- L10 NiFe (P4/mmm): r²SCAN mean atomic volume 11.2 Å^3/atom [expt.: volume 11.49 Å³/atom (diffraction)]
- ZrTi₂AgN (P4/mmm, tetragonal): HSE mean atomic volume 15.2 Å^3/atom
- RbAgZnS₂ (C2/c, monoclinic): r2SCAN+D4+SOC mean atomic volume 23.6 Å^3/atom
- AgBC₄N₄ (P4̄3m, cubic): PET-MAD-S 1.6+D3(BJ) (machine-learned potential) mean atomic volume 18.6 Å^3/atom
- MnIr₈ (I4/mmm, tetragonal): r²SCAN mean atomic volume 14.1 Å^3/atom
- SrAu₂AgAl₂ (P3̄m1, trigonal): OFR2 mean atomic volume 20.7 Å^3/atom
- SrCaAu₂Sb₂ (Cm, monoclinic): GGA-PBEsol mean atomic volume 26.6 Å^3/atom
- Co₃InAl₂ (P4/mmm, tetragonal): MACE-MPA-0 (machine-learned potential) mean atomic volume 12.8 Å^3/atom